Simulation summary

With DFT-LDA, we obtain for Ti substituting for As in a sheet of InAsS3 (1 in 4) a total spin magnetic moment of the cell of 0.996 Bohr magnetons and a highest spin magnetic moment among all atomic sites of 0.520 Bohr magnetons.
Calculations on Ru replacing Cr (Ru_Cr) in CrIr3 (space group Pm-3m, No. 221) (1-in-8 replacement) with DFT-LDA (remark: doubtful) yield a total spin magnetic moment of the cell of 9.068 Bohr magnetons.
Calculations on GdSbO4 (space group P2/c, No. 13) with DFT (PBEsol) yield a unit cell dimension a of 5.199 angstrom, a b-axis length of 5.541 angstrom, a lattice constant c of 5.372 angstrom, a crystal density of 7.428 g/cm3, a mean NN distance of 2.020 angstrom and a lattice angle β of the conventional cell of 97.66 deg.
With BEEF-vdW, we obtain for γ-Y2Si2O7 a calculated maximum gap around the Fermi energy of 5.265 eV and a calculated HOMO-LUMO gap of 5.265 eV.
With rVV10, we obtain for Sc5CN4 (110) (space group I4/m, No. 87) (10.1 Å thin film) (remark: doubtful: it includes the strain energy of another functional's geometry) an E_surf of 2.1 J m-2.
With HSE06 hybrid DFT, we obtain for Sc2Au3Ag (110) (space group P4mm, No. 99) (12.4 Å thin film) a work function φ of 4.2 eV.
With HSE06 hybrid DFT, we obtain for the (001) surface of Ti5Ru6Sb (space group Immm) (6.5 Å film) a calculated Eg of 0.0 eV.
With SevenNet-l3i5 (machine-learned potential), we obtain for YTi2Ni9 (space group R-3m) a bulk modulus of 179 GPa.
With HSE06 hybrid DFT, we obtain for Sb substituting for Cd in CdZn2Se3 (space group P3m1) (1 in 4) (remark: doubtful: the moment doesn't fit the electron count, so bands are partly filled on this k-mesh) a calculated maximum gap around the Fermi energy of 1.527 eV, a calculated HOMO-LUMO gap of 0.000 eV, a total spin magnetic moment of the cell of 0.502 Bohr magnetons and a highest spin magnetic moment among all atomic sites of 0.118 Bohr magnetons.
Calculations on PdAg4Zn5 (101) (space group P4/mmm, No. 123) (6.0 Å thin film) with DFT-LDA yield a work function φ of 3.9 eV.
With HISS, we obtain for CaCuPtGe2 (space group I-4m2, No. 119) a density of states N(E) averaged over approximately EF ± 0.4 eV of 0.347 states/eV per atom.
Calculations on Er replacing Sc (Er_Sc) in ScAl4N5 (space group I-4m2, No. 119) (1-in-5 replacement) with DFT (PBEsol) yield a calculated maximum gap around the Fermi energy of 1.350 eV and a calculated HOMO-LUMO gap of 0.655 eV. Experimentally, Al0.8Sc0.2N (alloy, P63mc) has a band gap of 5.0 eV (film, absorption edge from spectroscopic ellipsometry).